DFT results

Calculations on WZ AlAs with CHGNet 0.3.0 (machine-learned potential) yield an atomic volume of 24 Å^3/atom. When AlAs (F-43m) is measured, the volume is 22.67 Å³/atom (diffraction).
Calculations on SrCaHf2O6 [P4/mmm] with HSE06 yield a calculated energy band gap of 5.3 eV.
With PBEsol, we obtain for monoclinic Al2GaInAsP2Sb [Pm, monoclinic] (+0.75% shear strain between [001] and [010]) a mean nearest-neighbour (NN) spacing of 2.441 Å, a shortest bond length from Ga to its first coordination sphere of 2.374 Å and a maximum first-shell Ga–neighbour separation r_max of 2.582 Å.
With PBE, we obtain for tetragonal ZrHfO4 [P-4m2, tetragonal] (+3% uniaxial strain along [110]) (remark: doubtful) a directionally averaged hole effective mass (harmonic mean) of 1.465 m0.
With PBE, we obtain for trigonal Mn2STe [P3m1, trigonal] a lattice constant a of 3.774 Å, a unit-cell parameter c of 6.359 Å, a mass per unit volume of 5.706 g/cc and a mean nearest-neighbour (NN) spacing of 2.642 Å.
With r2SCAN, we obtain for tetragonal Ba3Si4 [P4_2/mnm, tetragonal] (+1.5% biaxial strain in the (110) plane) an E(ε) − E(0) of 2.941 meV atom⁻¹ and a mean in-plane stress σ∥ (positive = tensile) of 1.055 GPa.
With r2SCAN, we obtain for WMo5N6 [C2/m] (+2% uniaxial strain along [010]) a density of states within about 0.4 eV of the Fermi energy of 0.450 states/eV per atom.
With HSE06@PBE, we obtain for orthorhombic Hf2SrPbO6 [Amm2, orthorhombic] (on the lattice of BaSrHf2O6) a calculated energy band gap of 4.9 eV.
With PBE, we obtain for wurtzite InN [P6_3mc, hexagonal] a polycrystalline shear modulus in the Voigt-Reuss-Hill approximation of 52.90 GPa, a Hill-averaged Young's modulus of 138.5 GPa, an elastic stiffness coefficient c11 of 199.3 GPa, an elastic stiffness coefficient c12 of 92.86 GPa, an elastic stiffness coefficient c13 of 75.46 GPa and an elastic stiffness coefficient c33 of 205.4 GPa. In the lab, InN (P63mc) shows a C12 of 104 GPa (298 K). In the lab, InN (P63mc) shows a C11 of 225 GPa (film, grazing-incidence inelastic x-ray scattering), a C13 of 108 GPa (film, grazing-incidence inelastic x-ray scattering) and a C33 of 265 GPa (film, grazing-incidence inelastic x-ray scattering).
Calculations on rhombohedral ZrFe2PbO6 [R3, rhombohedral] with PBE (remark: doubtful) yield a directionally averaged hole effective mass (harmonic mean) of 1.713 m0.
With RPBE, we obtain for monoclinic MgGeN2 [P2_1/c, monoclinic] (+1% biaxial strain in the (010) plane) an average electron effective mass of 0.23 m0.
With EAM (force field), we obtain for orthorhombic NiCo5Fe6 [Cmmm, orthorhombic] (remark: without LO-TO splitting) a highest Γ-point phonon frequency of 319 cm-1.
Calculations on Mg4ZnS5 [I4/m] with PBE yield an atomic volume of 18 Å^3/atom.
With LDA, we obtain for orthorhombic TiSi [Cmmm, orthorhombic] (-2% uniaxial strain along [100]) an atomic volume of 14 Å^3/atom.
With r2SCAN, we obtain for cubic TiCaO3 [Pm-3m, cubic] (on the lattice of SrTiO3) a calculated smallest direct gap of 2.739 eV. As measured, unstrained TiCaO3 (orthorhombic perovskite, Pnma) has a smallest direct gap of 3.5 eV (Gamma-Gamma, approximate).
With AM05, we obtain for cubic TiCo [Pm-3m, cubic] (remark: not the ground state) a density of states within about 0.2 eV of the Fermi energy of 1.295 states/eV per atom, a near-EF spin polarization of -2.50 % and a maximum local spin moment of 0.358 Bohr magnetons.
Calculations on tetragonal Sc2LaS4Br [P4/mmm, tetragonal] with PBE (remark: without LO-TO splitting) yield a highest Γ-point phonon frequency of 300 cm-1.
Calculations on triclinic Cd3Br4Cl2 [P-1, triclinic] (-3.6% biaxial strain in the (100) plane) with rev-vdW-DF2 yield an atomic volume of 27 Å^3/atom.
Calculations on tetragonal RuZrSr3O7 [I4mm, tetragonal] with r2SCAN yield a density of states within about 0.4 eV of the Fermi energy of 0.173 states/eV per atom, a near-EF spin polarization of -86.04 % and a maximum local spin moment of 1.155 Bohr magnetons.
Calculations on Cd3ZnO4 [Cm] with MACE-MPA-0 (machine-learned potential) yield an atomic volume of 16 Å^3/atom.
Calculations on tetragonal TiSr2N2Br2 [I4/mmm, tetragonal] with PBEsol yield a lattice constant a of 4.108 Å, a unit-cell parameter c of 16.22 Å, a mass per unit volume of 4.986 g/cc, a mean nearest-neighbour (NN) spacing of 2.429 Å, a shortest bond length from N to its first coordination sphere of 2.054 Å and a maximum first-shell N–neighbour separation r_max of 2.054 Å.
With HSE06, we obtain for a 2D sheet of FeRuBr6 (+1.6% biaxial strain in its plane) (remark: doubtful) a maximum local spin moment of 3.993 Bohr magnetons.
Calculations on cubic ZrN (+1.5% uniaxial strain along [001]) with PBEsol yield a mass per unit volume of 7.323 g/cc, a mean nearest-neighbour (NN) spacing of 2.272 Å, a shortest bond length from N to its first coordination sphere of 2.272 Å, a maximum first-shell N–neighbour separation r_max of 2.312 Å and an average Poisson strain of -0.238 %. Measurements on unstrained ZrN (Fm-3m) find a density of 7290 kg/m³ (theoretical, fully dense).
With revPBE, we obtain for CsH2SbO4 [P21] an average electron effective mass of 0.74 m0.